- TmAu2 (space group I4/mmm): AM05 volume 19.5 Å³ per atom [expt.: volume = 19.69 Å³/atom (diffraction)]
- rocksalt strontium sulfide (space group Fm-3m, No. 225), on the r2SCAN+rVV10 structure: r2SCAN0 calculated band gap 4.39 eV [expt.: band gap = 4.1 eV (298 K)]
- Cd4P2I3 (space group Pbca): B3LYP volume 31.6 Å³ per atom [expt.: volume = 28.83 Å³/atom (diffraction)]
- α-boron suboxide: PBE0 calculated band gap 3.55 eV
- tungsten ditelluride (space group Pmn2_1, No. 31): BEEF-vdW lattice constant a 3.515 Å, lattice constant b 6.342 Å, lattice constant c 15.024 Å [expt.: a = 3.496, b = 6.282, c = 14.073 Å (orthorhombic Td, earlier experimental lattice parameter, on the paper's own axes)]
- strontianite (strontium carbonate): GGA-PBE formation energy -2.29 eV per atom [expt.: formation enthalpy = -291.9 kcal/mol (strontianite, 298 K)]
- zincblende copper(I) chloride (space group F-43m, No. 216): HSE calculated least direct gap 2.35 eV [expt.: band gap = 3.31 eV]
- barium manganese arsenide (space group I4/mmm, No. 139): HSE06+D3 calculated band gap 0.90 eV [expt.: band gap = 0.86 eV (single crystal, infrared transmission)]
- cesium silver bismuth bromide (space group Fm-3m, No. 225): HSE06+D3 (remark: the highest of several) LO phonon at Γ 187 cm⁻¹
- beta-manganese sulfide (space group F-43m, No. 216): r2SCAN0 volume 22.3 Å³ per atom [expt.: volume = 21.95 Å³/atom (diffraction)]
- yttrium hexaboride (space group Pm-3m, No. 221): r2SCAN+D4 isotropic shear modulus 87.6 GPa, isotropic Young's modulus 227 GPa, isotropic Poisson's ratio 0.293, elastic constant C11 490 GPa, elastic constant C12 28.3 GPa, elastic constant C13 28.3 GPa [expt.: Young's modulus = 383 GPa]
- triclinic CuWO4 (space group P-1): vdW-DF-cx calculated least direct gap 0.55 eV
- CuFeSe2 (space group P-42m): revPBE+D3 (remark: D3 may have made this false; in its own antiferromagnetic order) net magnetic moment 0.00 μB per atom
- orthorhombic barium bromide: r2SCAN0 lattice constant a 8.310 Å, lattice constant b 4.983 Å, lattice constant c 9.959 Å [expt.: a = 8.276, b = 4.956, c = 9.919 Å (quoted from Brackett et al., on the paper's own axes)]
- Li2TiGeO5 (space group P4/nmm): PBE0 volume 10.7 Å³ per atom
- Co3Al2Si3O12 (space group Ia-3d): BEEF-vdW formation energy -2.19 eV per atom
- cassiterite (tin dioxide): HSE electronic permittivity 3.89 [expt.: electronic permittivity = 4.05 (average over crystal directions)]
- rhombohedral boron carbide (space group R-3m, No. 166): RPBE calculated least direct gap 1.57 eV [expt.: band gap = 2.09 eV (optical measurements)]
- cubic double perovskite Ba2YbTaO6: B3LYP calculated band gap 4.35 eV
- rocksalt ytterbium telluride: vdW-DF2 (remark: the same as without the splitting, since it is a metal in vdW-DF2) highest phonon at Γ with LO-TO splitting 92.9 cm⁻¹ [expt.: zone-centre LO phonon = 145 cm⁻¹ (IR)]
- dimorphite (tetraarsenic trisulfide): PBE+D3 lattice constant a 8.850 Å, lattice constant b 7.786 Å, lattice constant c 10.050 Å [expt.: a = 11.21, b = 9.9, c = 6.58 Å (diffraction, on the paper's own axes)]
- strontium hexaferrite (space group P6_3/mmc, No. 194): GGA-PBE formation energy -1.36 eV per atom
- CZTSe (space group I-42m, No. 121): AM05 calculated band gap 0.00 eV [expt.: Cu2ZnSnSe4 (I-4): band gap = 1.0 eV]
- X2-Y2SiO5 (space group C2/c): BLYP calculated band gap 4.79 eV [expt.: optical gap = 6.69 eV (8 K)]
- cubic potassium tantalate: revPBE+D3 electronic permittivity 5.34 [expt.: electronic permittivity = 4.592]
- α-iron tetraphosphide (space group P2_1/c, No. 14): vdW-DF3-opt2 lattice constant a 4.610 Å, lattice constant b 13.659 Å, lattice constant c 6.994 Å, cell angle β 101.55 degrees
- Ba4Ru3O10 (space group Cmce, No. 64): MS2 isotropic shear modulus 47.5 GPa, isotropic Young's modulus 124 GPa, isotropic Poisson's ratio 0.307, elastic constant C11 178 GPa, elastic constant C12 75.1 GPa, elastic constant C13 68.2 GPa
- ferroelectric sodium nitrite: r²SCAN (remark: the highest polar mode's) TO phonon at Γ 1364 cm⁻¹
- hcp technetium (space group P6_3/mmc, No. 194): vdW-DF-cx bulk modulus 323 GPa [expt.: bulk modulus = 278 GPa (hcp, polycrystal, 298 K)]
- TmPO4 (space group I41/amd): r2SCAN+D4 (remark: the highest of several in any direction) LO phonon at Γ 1200 cm⁻¹
- chalcopyrite CuGaSe2 (space group I-42d): HSE (remark: of the electrons alone, at long wavelengths) refractive index 2.76, birefringence 0.0105 [expt.: refractive index = 2.97 (single crystal, at 810 nm), size of the birefringence = 0.007 (ne > no)]
- Cs2Hg3S4 (space group Ibam): revTPSS formation energy -0.62 eV per atom